Calculated properties

1. ScRhH<sub>6</sub> (R-3m, No. 166): PBEsol+SOC density of states within about 0.2 eV of the Fermi level 0.047 states/eV per atom
2. Hf<sub>2</sub>TaAl (P4/mmm, No. 123): rev-vdW-DF2 formation energy -0.16 eV/atom
3. SbO2At (Cmcm): optB88-vdW (remark: doubtful: it relaxed to a cell whose proportions differ from the given one's by over 8%) calculated band gap 0.00 eV
4. MoPdGeSi (Pmn2<sub>1</sub>, No. 31): DFT (r2SCAN) formation energy -0.16 eV/atom
5. ordered Mg<sub>0.5</sub>Zn<sub>0.5</sub>Al<sub>2</sub>O<sub>4</sub> (R3m, No. 160): DD-r2SCANH calculated smallest direct gap 7.731 eV
6. elemental chlorine (Fmmm, No. 69), 2 GPa: SevenNet-0+D3(BJ) (machine-learned potential) (remark: doubtful: it relaxed to a cell whose proportions differ from the given one's by over 8%; without LO-TO splitting) highest zone-center phonon 471 cm-1 [experiment: Cl (Cmce) at ambient pressure: highest zone-centre phonon = 539 cm⁻¹ (Raman spectroscopy)]
7. Fe8Ga2AlZn (P-1): optB88-vdW (remark: doubtful: it includes the strain energy of another functional's geometry) formation energy -0.11 eV/atom
8. Gd<sub>3</sub>Sc<sub>3</sub>TeO<sub>12</sub> (R3, No. 146): SOGGA11 (remark: doubtful: it relaxed to a cell whose proportions differ from the given one's by over 8%) volume 13.8 Å³/atom
9. SrAg5 (F-43m), at 2 GPa: OFR2 (remark: doubtful) density of states within about 0.2 eV of the Fermi level 0.503 states/eV per atom
10. HfRuFeAl (F-43m, No. 216): DFT (PBEsol) elastic Debye temperature 404.6 K
11. CaSiSeO<sub>6</sub> (P312, No. 149): hybrid DFT (HSE06) lowest optical phonon at the zone centre (negative if imaginary) 190.4 cm⁻¹
12. MnRh<sub>2</sub>Al<sub>3</sub> (P4/mmm, No. 123), (110) biaxial strain, ε<sub>∥</sub> = +3%, ε<sub>⊥</sub> = 0: hybrid DFT (HSE06) (remark: doubtful: the cells may be in different spin or electronic states, so their differences needn't come from the stated change; without LO-TO splitting) highest zone-center phonon 370 cm-1
13. WAl2Cu (P4/mmm): DFT (PBEsol) volume 14.1 Å³/atom
14. GaAlAsBi (P3m1): PET-OMAD-S (machine-learned potential) formation energy -0.10 eV/atom
15. ordered Sc<sub>0.25</sub>In<sub>0.25</sub>Al<sub>0.5</sub>N (P2/m, No. 10): DFT (PBEsol) static dielectric constant 32.4
16. CsLaSSe (R3m, No. 160): DFT (r2SCAN) formation energy -2.14 eV/atom
17. Mg3Cd3S5Se (P3m1): DFT (r2SCAN) formation energy -1.21 eV/atom
18. ordered PtGeTe<sub>0.5</sub>S<sub>0.5</sub> (P2<sub>1</sub>, No. 4), 5 GPa: vdW-DF3-opt2 calculated smallest direct gap 0.808 eV
19. CdI2-type hafnium(IV) sulfide, strained +2.4% in shear between [1-100] and [11-20]: PBEsol on HSE06 bands + spin-orbit coupling electron mobility at 300 K (mean over directions) 32.65 cm²/(V s), hole mobility at 300 K (mean over directions) 22.01 cm²/(V s)
20. SrPbBrCl<sub>3</sub> (Pmm2, No. 25): DFT (r2SCAN) density 4.458 g/cm³, mean distance to the nearest neighbour 3.027 Å, lattice constant a 5.005 Å, lattice constant b 5.035 Å, lattice constant c 7.109 Å, mean distance from Cl to its 4 nearest neighbours 3.066 Å
21. Cs<sub>2</sub>Al<sub>2</sub>N<sub>2</sub>S (C2/m, No. 12): DFT (r2SCAN) (remark: doubtful) hole mass (harmonic mean over directions) 0.978 m_e
22. Cu<sub>2</sub>HgCl<sub>3</sub>I (P1, No. 1): hybrid DFT (HSE06) calculated band gap 1.84 eV
23. ordered Ga<sub>0.5</sub>Al<sub>0.5</sub>As<sub>0.75</sub>Sb<sub>0.25</sub> (Cmm2, No. 35), uniaxial strain ∥ [010]: +3%: hybrid DFT (HSE06) lowest optical phonon at the zone centre (negative if imaginary) 74.69 cm⁻¹
24. BeZnS<sub>2</sub> (P-4m2, No. 115): PBEsol on HSE06 bands + spin-orbit coupling (remark: doubtful) electron mobility at 300 K (mean over directions) 137.4 cm²/(V s), electron mobility at 300 K (in the basal plane) 112.1 cm²/(V s), electron mobility at 300 K (along c) 188.0 cm²/(V s), electron mobility at 300 K (in the strained plane, on average) 112.1 cm²/(V s), electron mobility at 300 K (normal to the strained plane) 188.0 cm²/(V s), hole mobility at 300 K (mean over directions) 78.11 cm²/(V s)
25. MnFeInGa (Pmmm, No. 47), (010) in-plane biaxial strain of -3%: DFT (r2SCAN) (remark: without LO-TO splitting) highest zone-center phonon 244 cm-1
26. rutile-type ruthenia, uniaxial strain ∥ [100]: +1%: hybrid DFT (HSE06) volume 10.2 Å³/atom [experiment: unstrained RuO2 (P42/mnm): volume = 10.45 Å³/atom (diffraction)]
27. MnAsS4 (C2/m): rVV10 (remark: without LO-TO splitting) highest zone-center phonon 343 cm-1
28. ordered CuZn<sub>0.5</sub>Cd<sub>0.5</sub>VO<sub>4</sub> (C2/m, No. 12): PET-MAD-S 1.6 (machine-learned potential) elastic Debye temperature 409.2 K
29. B<sub>4</sub>PAsSb<sub>2</sub> (Pmm2, No. 25), 3 GPa: PBEsol+D3(BJ) calculated smallest direct gap 0.276 eV
30. BaHBrCl (Pm, No. 6), (001) in-plane biaxial strain of +0.5%: r2SCAN+D4 volume 27.0 Å³/atom
31. Sr<sub>2</sub>Zn<sub>3</sub>Ge (Pmm2, No. 25): MS-B86bl volume 25.7 Å³/atom
32. ordered Ge<sub>0.25</sub>Si<sub>0.75</sub> (R-3, No. 148), (0001) in-plane biaxial strain of +0.5%: DFT (r2SCAN) energy relative to the unstrained cell 0.541 meV/atom, mean in-plane stress, positive in tension 0.935 GPa